Simulation summary

DFT-HSE06 predicts that Mg2CaS3 [C2/m, No. 12] has a V/N of 19.4 Å³/atom. DFT (LDA) gives CH4N2Se [P-421m] a V/N of 12.5 Å³/atom. SevenNet-0 (machine-learned potential) predicts that Co2TaY2 [Immm, No. 71] (+3% biaxial strain in the (001) plane) has a V/N of 19.7 Å³/atom. LAK predicts that Al4NiRu2 [R-3m, No. 166] has a V/N of 14.3 Å³/atom. PET-OMAD-S (machine-learned potential) predicts that Be2Si2P3Bi [C2, No. 5] has a V/N of 18.5 Å³/atom. DFT-HSE06 gives PbAlAgS4 [C2, No. 5] a V/N of 24.9 Å³/atom. DFT-PBEsol gives B7As3Bi4 [R3m, No. 160] a V/N of 17.3 Å³/atom. DFT (LDA) gives CoPd2Re [I4/mmm, No. 139] a V/N of 13.0 Å³/atom. r2SCAN+rVV10 predicts that B2 FeSi has a V/N of 10.1 Å³/atom. PET-OMAD-S (machine-learned potential) gives Ti2W3Si2C7 [R3m, No. 160] a V/N of 12.1 Å³/atom. vdW-DF3-opt2 predicts that PtAs2O2 [R-3m, No. 166] has a V/N of 16.4 Å³/atom. PET-MAD-S 1.6 (machine-learned potential) predicts that Ru2PtNiBa2Ge4 [P-4m2, No. 115] (+2.25% biaxial strain in the (001) plane) has a V/N of 21.7 Å³/atom. r2SCAN+D3(BJ) predicts that C6H6N2OS2 [P2_1, No. 4] (at 0.5 GPa) has a V/N of 10.8 Å³/atom. Measurements on C6H6N2OS2 (P21) at ambient pressure find a volume of 11.79 Å³/atom (203 K, diffraction). SevenNet-l3i5 (machine-learned potential) gives SnZr4C2Se [P-6m2, No. 187] a V/N of 17.5 Å³/atom. PET-OMat-S (machine-learned potential) predicts that Ni8Fe2Mn [C2/m, No. 12] (+1.2% uniaxial strain along [100]) has a V/N of 11.2 Å³/atom. MACE-MPA-0 (machine-learned potential) predicts that NiCo2Si2 [P3m1, No. 156] has a V/N of 12.9 Å³/atom.